Formula  Space group  System  Method  Remark  Result  experiment
Pr3Ta3N8(31-1) surface  P2_1/c  -  r²SCAN  perhaps lowered by a distortion  surface formation energy 1.36 J m⁻²  -
NiMn3O8·4H2O  P-1  -  r2SCAN+rVV10  -  elastic shear modulus 26 GPa; Young's modulus (Y) 65 GPa  -
TaO2F  P6/mmm  -  HSE  -  computed min. direct gap 5.02 eV  TaO2F (perovskite-type with empty A site, Pm-3m): band gap 4.1 eV (powder, diffuse reflectance)
Sc2TcSi2  P4/mbm  -  r²SCAN  -  compression modulus 140 GPa  -
Na6CrO4(O2)2  P21/c  -  r²SCAN  -  elastic shear modulus 17 GPa; Young's modulus (Y) 45 GPa  -
Rb13K4CuC18O18N18  C2  -  r²SCAN  -  E_form -1.07 eV atom⁻¹  -
SmYO2Br2  Pmma  -  r2SCAN+rVV10  -  self-trapped hole (STH) binding energy 0.22 eV; ε_STH − ε_VBM 1.34 eV  -
cubic N2O4  Im-3  -  r2SCAN+rVV10  -  self-trapped hole (STH) binding energy 0.70 eV; ε_STH − ε_VBM 1.80 eV  -
CsSnTe2  C2/m  -  HSE  -  computed min. direct gap 1.26 eV  -
Ca2GeO4  Pnma  -  DD-r2SCANH with spin-orbit coupling  -  computed energy band gap 7.23 eV  -
ScMo(PO4)3  R-3  interstitial Ag  r²SCAN  may include the filling of a band  interstitial silver binding energy 0.12 eV  -
Lu6Zr26C31  Pm-3m  -  r²SCAN  -  volumetric mass density 7.41 g/cm^3; E_hull (compound itself excluded from the hull) 18 meV per atom; cohesive energy per atom 7.40 eV atom⁻¹; Fermi-level density of states 0.21 per eV per atom  -
double perovskite La2MgTiO6  -  -  r²SCAN  -  volumetric mass density 6.07 g/cm^3; E_hull (compound itself excluded from the hull) -29 meV per atom; cohesive energy per atom 6.69 eV atom⁻¹  -
TiNb4S4(001) surface  P-1  -  RPBE  -  RPBE adsorption energy of H 0.02 eV  -
Ac3Si6N11  P-42_1m  -  HSE  -  computed energy band gap 4.37 eV  -
spinel ZnAl2Se4(310) surface  -  -  r²SCAN  -  surface formation energy 0.52 J m⁻²  -
FePt4Ga2  Ibam  -  r²SCAN  -  volumetric mass density 15.46 g/cm^3; cohesive energy per atom 5.17 eV atom⁻¹; Fermi-level density of states 0.397 per eV per atom  -
TaWC2  R-3m  -  r²SCAN  -  volumetric mass density 15.05 g/cm^3; cohesive energy per atom 7.97 eV atom⁻¹; Fermi-level density of states 0.368 per eV per atom  -
Ba2PbTiO6  Cm  -  an optimally tuned hybrid (PBE-based, with a spin-orbit correction)  -  computed difference between the minimum direct gap and the fundamental gap with the optimally tuned hybrid functional 0.00 eV  -
Ca2PbO4  Pbam  -  HSE  -  computed energy band gap 2.87 eV  optical gap 2.94 eV (from a Tauc plot, at an unstated temperature, by diffuse reflectance, on a powder)
Mg5Pt6Hg  P4/mmm  -  r²SCAN  -  volume 15.8 Å3/atom  -
Mg6Zr2C  P-3m1  (0001) surface  r²SCAN  -  surface formation energy 0.72 J m⁻²  -
CsTl3F4(20-1) surface  Pm  -  r2SCAN+rVV10  -  surface formation energy 0.29 J m⁻²  -
BaAlGeN3  Pmn2_1  -  HSE  -  magnetic moment per atom 0.00 Bohr magnetons per atom  -